Computed values

Formula & Symmetry & Case & Functional & Remark & Result & observed \\
\hline
orthorhombic Zn5Pt5Li2 & #35 & (001) in-plane biaxial strain of -1.5%, no out-of-plane cell relaxation & PET-MAD-S 1.6 (machine-learned potential) & - & E_strain 6.051 meV per atom; average of the two in-plane principal stresses (tension taken as positive) -4.001 GPa & - \\
trigonal AlGaIn4As6 & #156 & - & PBEsol & - & atomic volume 26 Å3/atom & - \\
tetragonal TiZrBa2O6 & #123 & - & PBEsol & - & E_form -3.3 eV per atom & - \\
cubic AlTb3 & #221 & under uniaxial strain of -1% in the [111] direction & PBE & - & N(E) within ~0.2 eV of E_F 4.152 states/eV per atom; average v_F 0.784 10⁵ m/s; spin polarization P close to the Fermi level -72.13 %; max. atomic spin moment m_s 5.742 μ_B; E_strain 0.667 meV per atom; stress along the uniaxial loading direction (positive for tension) -0.867 GPa & - \\
LaGa6 & Pm-3m & - & rSCAN & doubtful: the average over energy may be far from the value at the Fermi level itself, and can even change the other way & N(E) within ~0.2 eV of E_F 1.524 states/eV per atom & - \\
ZrN & P63/mmc & - & PBEsol & - & atomic volume 12 Å3/atom & ZrN (Fm-3m): volume = 11.99 Å³/atom (diffraction) \\
trigonal InZr2Se3 & #164 & - & LDA & doubtful: it relaxed to a cell whose proportions differ from the given one's by over 8% & N(E) within ~0.2 eV of E_F 0.428 states/eV per atom & - \\
orthorhombic ReMo2WS8 & #25 & under uniaxial strain of +1.2% in the [010] direction & GFN1-xTB (tight binding) & doubtful: it relaxed to a cell whose proportions differ from the given one's by over 8% & atomic volume 18 Å3/atom & - \\
trigonal V2CN & #164 & ferromagnetic order & PBE & - & net magnetic moment μ 0.2 μ_B/atom & - \\
TlI & Cmcm & - & optB88-vdW & - & bulk elastic modulus 17 GPa & bulk modulus = 17.1 GPa \\
tetragonal CoMnLa2Si2 & #115 & (001) in-plane biaxial strain of +2%, no out-of-plane cell relaxation & PW91 & - & net magnetic moment μ 0.1 μ_B/atom & - \\
wurtzite CuI & - & - & GFN1-xTB (tight binding) & - & atomic volume 30 Å3/atom & volume = 28.51 Å³/atom (diffraction) \\